Q: What does r²SCANh give for a neutral I vacancy defect in B2 CsI (32-atom host supercell)?
A: The calculated largest Eg near the Fermi energy is 3.629 eV, the calculated HOMO-LUMO gap is 0.661 eV, the net magnetic moment of the simulation cell (spin only) is 1 μ_B and the maximum spin magnetic moment on a single atom is 0.006 μ_B.
In the lab, undoped CsI (Pm-3m) shows a band gap of 6.2 eV.

Q: What does HSE give for a neutral Ga antisite on the Al site (site 2 of 3) in ordered Ga0.5Al1.5O3 [R3, #146] (70-atom host supercell)?
A: The calculated largest Eg near the Fermi energy is 6.315 eV and the calculated HOMO-LUMO gap is 6.315 eV.
Experiment gives Ga0.5Al1.5O3 (alloy, R-3c) a band gap of 7.88 eV (film, XPS energy-loss onset).